HSE12 gives Sc3GeSe2 [Immm] (-1.5% uniaxial strain along [100]) a volume of 20.3 Å³ per atom.
BEEF-vdW gives Hg₂Zn₃Se₄Te [R3m] (+1% biaxial strain in the (0001) plane) a volume of 28.7 Å³ per atom.
PBEsol gives MoAl₃Cu₂ [P4/mmm] a volume of 13.7 Å³ per atom.
PBEsol predicts that HgGa₄Sb₄Te [R3m] (+2% uniaxial strain along [11-20]) has a volume of 29.9 Å³ per atom.
PET-OMat-S+D3(BJ) (machine-learned potential) predicts that Zn6SeSTe4 [I222] (-2.4% biaxial strain in the (010) plane) has a volume of 22.5 Å³ per atom.
r2SCAN+rVV10 gives Rh₅Pt [Cmmm] a volume of 13.8 Å³ per atom.
optPBE-vdW predicts that TiAlSe [P4/nmm] has a volume of 17.9 Å³ per atom.
r2SCAN gives ordered TaW₀.₅Mo₀.₅ [P4/mmm] a volume of 16.7 Å³ per atom.
PBEsol gives V₃MoO₆ [R3] a volume of 9.6 Å³ per atom.
HSE06 predicts that NbMoN [P4/nmm] (+1% biaxial strain in the (001) plane) has a volume of 12.4 Å³ per atom.
Experimentally, unstrained Rb0.5Li0.5Br (Cmcm) has a volume of 31.56 Å³/atom (diffraction). vdW-DF2 gives ordered Rb₀.₅Li₀.₅Br [Immm] (-1.5% uniaxial strain along [100]) a volume of 32.6 Å³ per atom.
As measured, unstrained CdSe (P63mc) has a volume of 28.05 Å³/atom (diffraction). r2SCAN gives CdSe [Fm-3m] (-2% biaxial strain in the (001) plane) a volume of 22.5 Å³ per atom.
As measured, BaB2TiO6 (R-3) has a volume of 11.92 Å³/atom (diffraction). PBEsol predicts that dolomite-type BaB₂TiO₆ has a volume of 11.9 Å³ per atom.
PBEsol predicts that YCo₄Ga [F-43m] (-2% uniaxial strain along [001]) has a volume of 13.2 Å³ per atom.
PBEsol gives MgCdSn₂As₄ [I-4] a volume of 27.7 Å³ per atom.
r2SCAN predicts that RbWF₆ [R-3] has a volume of 16.0 Å³ per atom.
PBEsol gives InAl₂B₂N₅ [Imm2] (+3% uniaxial strain along [001]) a volume of 9.3 Å³ per atom.
PBEsol gives InO [I4/mmm] (-1% biaxial strain in the (001) plane) a volume of 17.9 Å³ per atom.
PET-OMAD-S (machine-learned potential) predicts that WRuSi₂ [P-6m2] has a volume of 14.2 Å³ per atom.
PET-OMAD-S (machine-learned potential) predicts that SrMgAu2Si2 [P-3m1] has a volume of 19.8 Å³ per atom.
MACE-MPA-0 (machine-learned potential) predicts that ordered In₀.₅Ga₀.₅As [Cm] (+0.75% biaxial strain in the (001) plane) has a volume of 27.0 Å³ per atom.
r2SCAN gives Ta₅Pb [Cmmm] a volume of 18.8 Å³ per atom.
HSE06 predicts that Mg₄Ga₄P₃N [I4mm] has a volume of 17.9 Å³ per atom.
HSE06 gives MnGa [P2₁3] (remark: doubtful) a volume of 16.8 Å³ per atom.
r2SCAN predicts that ordered Sr₀.₅Ca₀.₅Ag [Fm-3m] has a volume of 27.5 Å³ per atom.
r2SCAN+SOC gives GaGePb [R-3m] a volume of 27.9 Å³ per atom.
HSEsol predicts that Rh₂In₂Sn [P-3m1] (+1.5% biaxial strain in the (0001) plane) has a volume of 18.8 Å³ per atom.
In experiments on HfSi (Pnma), the volume is 16.97 Å³/atom (diffraction). optPBE-vdW gives FeB-type HfSi [Pnma] a volume of 17.3 Å³ per atom.
PBEsol+D3 gives Tl2In3P3S3 [Pm] a volume of 25.8 Å³ per atom.
r2SCAN+SOC predicts that Al₇P₄As₃ [R3] has a volume of 21.5 Å³ per atom.
MS1 gives TiCu₂Pd [P4/mmm] a volume of 13.6 Å³ per atom.
PBEsol predicts that BaCuGe₃ [I4mm] has a volume of 20.5 Å³ per atom.